Calculated properties

InAl5N5Sb in P3m1 (-1% biaxial strain in the (0001) plane) was studied in DFT-r2SCAN, where its atomic volume equals 13.7 Å³ per atom.
NbW2MoSe8 in Pmm2 (+1.5% biaxial strain in the (010) plane) was studied in PBE+D3(BJ), where its atomic volume equals 20.6 Å³ per atom.
CaGaGeH in P3m1, No. 156 was studied in PET-OMat-S (machine-learned potential), where its atomic volume equals 17.8 Å³ per atom. When it is measured, the volume is 17.90 Å³/atom (diffraction).
Within GW (G₀W₀@PBE), BST50 in P4/mmm, No. 123 is found to have a theoretical bandgap of 3.11 eV. Experimentally, Ba0.5Sr0.5TiO3 (alloy, Pm-3m) has an optical gap of 3.2 eV (film, spin-coated at 8000 rpm on Si(100), annealed 850 C, reflectance Tauc plot).
Within DFT-PBE, hafnium silicate in Cmmm, No. 65 (-3% biaxial strain in (001), no Poisson relaxation) (remark: without LO-TO splitting) is found to have a maximum zone-center phonon frequency (no LO-TO splitting) of 918 cm⁻¹. Experimentally, unstrained HfSiO4 (I41/amd) has a highest zone-centre phonon of 1022 cm⁻¹ (powder, Raman spectroscopy).
WMoS3Te in P3m1 (+3% biaxial strain in the (0001) plane, other dimensions held) was studied in PBE+D3(BJ), where its mean NN distance equals 2.484 Å, its shortest S–neighbor distance in the first coordination shell equals 2.426 Å and its largest S–ligand distance in the first coordination shell equals 2.445 Å.
Within HSE06@PBE, Li5NbO5 in C2/m is found to have a theoretical minimum direct band gap of 5.171 eV.
Cs2Tl2BrCl5 in I4mm was studied in DFT-PBEsol (remark: without LO-TO splitting), where its maximum zone-center phonon frequency (no LO-TO splitting) equals 217 cm⁻¹.
AsMn2N in P-6m2, No. 187 was studied in DFT-PBEsol (remark: doubtful), where its formation energy equals -0.14 eV atom⁻¹.
Within RPBE, a 2D form of carbon (remark: doubtful) is found to have an electron work function of 4.17 eV.
Ca2NiO6Re in I4/m, No. 87 was studied in DFT-r2SCAN, where its net magnetic moment μ equals 0.30 Bohr magnetons per atom.
A 2D form of SSeTi (in-plane uniaxial ε = -1.2%, ⊥ shortest lattice translation) was studied in DFT-r2SCAN, where its electronic DOS in a window of about ±0.2 eV centered on the Fermi energy equals 0.162 states/eV per atom, its elastic strain energy equals 1.398 meV atom⁻¹ and its in-plane uniaxial stress (+ tensile, − compressive) equals -0.918 N/m.
CNNbTa in Pm, No. 6 (-1% equibiaxial strain in (001)) was studied in DFT-PBEsol, where its electronic DOS in a window of about ±0.2 eV centered on the Fermi energy equals 0.523 states/eV per atom, its elastic strain energy equals 5.213 meV atom⁻¹ and its average in-plane stress (tensile positive) equals -7.592 GPa.
Within DFT-PBEsol, Ba2TiSnO6 in P4/mmm (at 4 GPa) is found to have an atomic volume of 13.1 Å³ per atom.
Within MACE-MPA-0 (machine-learned potential), Al2CoNi in P4/mmm, No. 123 (at 16 gigapascals) (remark: without LO-TO splitting) is found to have a maximum zone-center phonon frequency (no LO-TO splitting) of 443 cm⁻¹.
Within MACE-MPA-0 (machine-learned potential), hexagonal close-packed lutetium is found to have an atomic volume of 29.1 Å³ per atom. When it is measured, the volume is 29.69 Å³/atom (diffraction).